First-principles data

1. CrPtO2 in R-3m: r2SCAN mean atomic spin moment of chromium including its induced spin density 2.88 μB
2. La3Zn2Ge4 in C2/m: r2SCAN ħω_p 3.10 eV, root-mean-square Fermi velocity 4.81 ×10⁵ m/s, resistivity–mean free path product (ρλ) 25.9 ×10⁻¹⁶ Ω m², minimum plasma frequency 2.52 eV, ħω_p (max) 3.39 eV, ρλ product along the best axis 22.5 ×10⁻¹⁶ Ω m²
3. GdRaB12 in P4/mmm, Mössbauer hyperfine parameters of 155Gd: r2SCAN Gd Mössbauer isomer shift with respect to a source in SmPd3 0.87 mm/s, Gd Mössbauer quadrupole coupling constant e²qQ -0.28 mm/s, Vzz(Gd) -0.64 ×10²¹ V/m², η of the EFG at Gd 0.88
4. SnPtV6 in Pm-3: r2SCAN Vzz(V) 2.34 ×10²¹ V/m², η of the EFG at V 0.36, V NQCC (absolute value) 2.94 MHz, highest ν_NQR(V) 0.622 MHz, Vzz(Sn) 0.98 ×10²¹ V/m², η of the EFG at Sn 0.00
5. C8H7CuO2S in Pc: HSE06 calculated electronic band gap 2.22 eV
6. Ga2Ru2CaB in P4/mmm: r2SCAN Re(ε) at 633 nm 6.4, imaginary part of the dielectric function at 633 nm 13
7. NbWMo4 in Cmmm: r2SCAN imaginary part of the interband dielectric function at 3 eV 23, imaginary part of the interband dielectric function at 5 eV 22
8. PdNaRbF6 in P312: r2SCAN ⟨q_Bader⟩(Rb) 0.94 e, ⟨q_Bader⟩(Na) 0.91 e, ⟨q_Bader⟩(Pd) 1.89 e, ⟨q_Bader⟩(F) -0.62 e
9. GdCuOSe in P4/nmm: r2SCAN average QTAIM atomic volume of Gd 15.4 Å³, average QTAIM atomic volume of Cu 13.3 Å³, average QTAIM atomic volume of O 12.3 Å³, average QTAIM atomic volume of Se 25.7 Å³
10. Tl2PdICl3 in Amm2: r2SCAN+rVV10 volume 31.5 Å³ per atom
11. Dy4FeGa12 in Im-3m: r2SCAN R(450 nm) 64 %, R(550 nm) 62 %, R(633 nm) 61 %, R(650 nm) 61 %
12. Ru4SmB4 in I41/acd: r2SCAN ħω_p 2.31 eV, root-mean-square Fermi velocity 1.69 ×10⁵ m/s, resistivity–mean free path product (ρλ) 16.8 ×10⁻¹⁶ Ω m², minimum plasma frequency 1.75 eV, ħω_p (max) 2.54 eV, ρλ product along the best axis 14.0 ×10⁻¹⁶ Ω m²
13. Ca2Rh5AlB2 in P4/mbm: r2SCAN Re(ε) at 633 nm 2.3, imaginary part of the dielectric function at 633 nm 15
14. GaPd2Sc4 in R-3m: r2SCAN Ga NQCC (absolute value) 6.41 MHz, highest ν_NQR(Ga) 3.21 MHz
15. Ag6Mg2Sc in C2/c: r2SCAN average QTAIM atomic volume of Sc 11.5 Å³, average QTAIM atomic volume of Mg 6.3 Å³, average QTAIM atomic volume of Ag 23.1 Å³
16. Fe4VTi5 in P4/mmm: r2SCAN ħω_p 2.79 eV, root-mean-square Fermi velocity 2.88 ×10⁵ m/s, resistivity–mean free path product (ρλ) 22.0 ×10⁻¹⁶ Ω m², minimum plasma frequency 2.05 eV, ħω_p (max) 3.09 eV, ρλ product along the best axis 17.4 ×10⁻¹⁶ Ω m²
17. RhCoCaSi2 in I-4m2: r2SCAN ⟨q_Bader⟩(Ca) 1.39 e, ⟨q_Bader⟩(Co) -0.37 e, ⟨q_Bader⟩(Rh) -1.34 e, ⟨q_Bader⟩(Si) 0.16 e
18. Cs3Sc2HfTe6 in C2/m: r2SCAN+rVV10 N(EF) with SOC 0.42 per eV per atom
19. RhYCaGe2 in C2/m: r2SCAN unscreened free-electron (Drude) plasma energy 2.30 eV, smallest eigenvalue of the unscreened plasma frequency tensor 1.61 eV, lowest plasmon frequency 15.12 eV, solar-weighted absorptance of an optically thick sample 53 %, visible light transmittance of a 10 nm film 30 %, width of the energy range where the principal components of Re ε differ in sign 0.00 eV
20. ScMg2Sn in P4/mmm: r2SCAN Vzz(Sc) -0.07 ×10²¹ V/m², η of the EFG at Sc 0.00, Sc NQCC (absolute value) 0.346 MHz, highest ν_NQR(Sc) 0.074 MHz, Vzz(Mg) -1.10 ×10²¹ V/m², η of the EFG at Mg 0.68
21. YbY2S4 in I-42d: r2SCAN electron density-of-states effective mass 0.83 m_e, effective conduction band density of states (300 K) 1.9e+19 cm⁻³, splitting between the lowest and second-lowest conduction bands 0.00 eV, mdh* 48 m_e, NV (300 K) 8.3e+21 cm⁻³, splitting of the top two valence bands 0.00 eV
22. CrZn2MgN4 in Pmn21: r2SCAN bulk modulus B0 157 GPa
23. RuNi5V2 in Pbam: r2SCAN Vzz(V) -0.44 ×10²¹ V/m², η of the EFG at V 0.91, V NQCC (absolute value) 0.549 MHz, highest ν_NQR(V) 0.107 MHz, Vzz(Ru) -6.73 ×10²¹ V/m², η of the EFG at Ru 0.15
24. K2Cd2SeS2 in C2/m: r2SCAN+rVV10 shifted to the HSE06 gap calculated onset–gap separation (E_onset − E_gap) 0.41 eV, threshold energy for direct absorption of 10 per micrometer 3.42 eV, direct optical absorption coefficient α at λ = 589 nm 0.92 per μm, ideal solar cell efficiency for a 0.5 μm thick absorber with direct absorption only 17.4 %
25. Y6Bi2TeSe3 in C2/m: r2SCAN+rVV10 Vzz(Bi) 2.54 ×10²¹ V/m², η of the EFG at Bi 0.58, Bi NQCC (absolute value) 26.0 MHz, highest ν_NQR(Bi) 4.20 MHz, Vzz(Te) 5.26 ×10²¹ V/m², η of the EFG at Te 0.44
26. SrMn2P2 in I4/mmm: HSE06 calculated electronic band gap 1.08 eV
27. CrB-type MnB: r2SCAN shortest B–B distance 1.80 Å, minimum Mn–B interatomic distance 2.17 Å
28. C10H15N3O2 in P2/c: r2SCAN+rVV10 Vzz(O) 20.6 ×10²¹ V/m², η of the EFG at O 0.97, O NQCC (absolute value) 12.8 MHz, highest ν_NQR(O) 3.39 MHz
29. Zn4MgSr2Si3 in P-4m2: r2SCAN Vzz(Sr) -3.13 ×10²¹ V/m², η of the EFG at Sr 0.96, Sr NQCC (absolute value) 23.0 MHz, highest ν_NQR(Sr) 3.54 MHz, Vzz(Mg) -1.74 ×10²¹ V/m², η of the EFG at Mg 0.00
30. CdTl2K2F6 in C2/m: r2SCAN Vzz(Cd) 3.20 ×10²¹ V/m², η of the EFG at Cd 0.95
31. BiAuBa in P-6m2: r2SCAN+rVV10 volume 32.6 Å³ per atom; vs experiment: BiAuBa (P63/mmc): volume = 31.84 Å³/atom (diffraction)
32. BiTl3Te in P21/m: r2SCAN+rVV10 average QTAIM atomic volume of Tl 31.3 Å³, average QTAIM atomic volume of Bi 36.0 Å³, average QTAIM atomic volume of Te 39.6 Å³